| Crystal | Space group | System | Method | Remark | Result | lab value |
|---|---|---|---|---|---|---|
| Hg3S2Se | P63mc, hexagonal | - | PET-MAD-S 1.6 (machine-learned potential) | - | lowest zone-centre optic mode frequency (negative when imaginary) 15.77 cm-1 | - |
| ReSi | P213, cubic | - | hybrid DFT (HSE06) | - | volume per atom 13 Å3/atom | volume = 13.61 Å³/atom (diffraction) |
| Y3Sb2Te | P-3m1, trigonal | - | DFT-PBEsol | - | B0 65 GPa | - |
| CaAuMgSi2 | I-4m2, tetragonal | - | DFT (r2SCAN) | - | E_f -0.5 eV atom⁻¹ | - |
| SrSiF6 | R-3 | on the lattice of CaSiF6 | DFT-PBEsol | - | static dielectric constant κ 5 | - |
| SnPtS3Se | Cm, monoclinic | +3% uniaxial strain along [001] | HSE06+D3(BJ) | without LO-TO splitting | top zone-centre optical mode 343 cm-1 | - |
| Ba3P2O2S6 | P-3m1, trigonal | - | DFT-PBEsol | - | volume per atom 24 Å3/atom | - |
| RbAsS2 | Cc, monoclinic | - | M06-SX | - | calculated bandgap 3.1 eV | - |
| Ba2Sb | I4/mmm, tetragonal | -1% uniaxial strain along [110] | hybrid DFT (HSE06) | doubtful | DOS near EF (about ±0.2 eV) 0.384 states/eV per atom | - |
| Pb4CGe3 | P-4m2 | - | rev-vdW-DF2 | - | DOS near EF (about ±0.2 eV) 0.264 states/eV per atom | - |
| Nb2Si | I4/mcm, tetragonal | - | DFT (r2SCAN) | without LO-TO splitting | top zone-centre optical mode 421 cm-1 | - |
| HfH2SeS | C2/m | - | rVV10 | - | E_f -0.9 eV atom⁻¹ | - |
| KNO3 | R32, rhombohedral | - | DFT-PBEsol | without LO-TO splitting | top zone-centre optical mode 1364 cm-1 | - |
| In3Al2P4N | Imm2, orthorhombic | - | PET-OMAD-S (machine-learned potential) | - | B0 83 GPa | - |
| FeAuF6 | R-3 | +1.6% biaxial strain in the (10-10) plane | hybrid DFT (HSE06) | - | net spin moment 0.4 μ_B/atom | - |
| Mg4Zn3O7 | I4/mmm, tetragonal | - | DFT (r2SCAN) | - | direction-averaged lattice contribution to the thermal conductivity at 300 K 11.71 W/m-K; κL perpendicular to c at 300 K 13.43 W/m-K; Tr(κL)/3 at 300 K with zero isotopic mass variance 11.98 W/m-K | - |
| Sn2Si3 | Cm, monoclinic | - | TM | doubtful: it includes the strain energy of another functional's geometry | E_f 0.1 eV atom⁻¹ | - |
| CaIn2Si2 | P-3m1 | - | optB88-vdW | - | E_f -0.1 eV atom⁻¹ | - |
| Al6BP7 | R3m, rhombohedral | - | DFT-PBEsol | - | E_f -0.4 eV atom⁻¹ | - |
| CoPtSi4 | R-3m, rhombohedral | - | MS0 | - | volume per atom 14 Å3/atom | - |
| LaNb2Al4 | I4/mmm, tetragonal | - | DFT (r2SCAN) | - | unit cell dimension a 7.044 angstrom; c lattice constant 5.476 angstrom; crystallographic density Dx 5.289 g/cc; mean nearest-neighbor separation 2.766 angstrom | - |
| Cs6H4IBr | C2/m, monoclinic | - | AM05 | doubtful: it includes the strain energy of another functional's geometry | E_f -0.6 eV atom⁻¹ | - |
| Hf2TiSe3Te3 | P3m1, trigonal | at 2 GPa | r2SCAN+D3(BJ) | - | lowest zone-centre optic mode frequency (negative when imaginary) 23.63 cm-1 | - |
| TeSeO6 | R-3, rhombohedral | +2.4% uniaxial strain along [0001] | DFT (r2SCAN) | - | volume per atom 11 Å3/atom | - |